Computed values

When B2 CoFe is calculated with SevenNet-l3i5 (machine-learned potential), the mean atomic volume is 11 A^3/atom. In experiments on it, the volume is 11.66 Å³/atom (diffraction). We ran PET-OMAD-S (machine-learned potential) on TaVS5 (space group P2/m) and found that its mean atomic volume is 20 A^3/atom. We ran SevenNet-l3i5 (machine-learned potential) on Ca3ZnO4 (space group Pm-3m) and found that its mean atomic volume is 13 A^3/atom. We ran MACE-MPA-0 (machine-learned potential) on the strontium lead selenide SrPbSe2 (space group R-3m) and found that its mean atomic volume is 31 A^3/atom. We ran GGA-PBEsol on FeGe2 (iron digermanide) (space group Fmmm) (biaxially strained by -2% in the (110) plane) and found that its mean atomic volume is 13 A^3/atom. We ran GGA-PBEsol on ordered LiTa0.5Nb0.5O3 (space group R3) (at 6 gigapascals) and found that its mean atomic volume is 10 A^3/atom. When Co (space group Fm-3m) is calculated with r2SCAN meta-GGA, the mean atomic volume is 11 A^3/atom. In experiments on it, the volume is 11.13 Å³/atom (291 K, diffraction). We ran PET-OMat-S (machine-learned potential) on monoclinic potassium hexachlorostannate (biaxially strained by +1.6% in the (010) plane) and found that its mean atomic volume is 32 A^3/atom. Experiment gives unstrained K2SnCl6 (P4/mnc) a volume of 27.61 Å³/atom (diffraction). When the zirconium molybdenum nitride ZrMoN2 (space group R-3m) is calculated with GGA-PBEsol, the mean atomic volume is 11 A^3/atom. We ran GGA-PBE on the scandium aluminum arsenide ScAlAs2 (space group I41/amd) and found that its mean atomic volume is 20 A^3/atom. When intermetallic PdAuAgBi (space group R-3m) (at 10 gigapascals) is calculated with GGA-PBE, the mean atomic volume is 18 A^3/atom. When S3SeVW (space group P3m1) (biaxially strained by +0.8% in the (0001) plane) is calculated with PBE+D3(BJ), the mean atomic volume is 18 A^3/atom.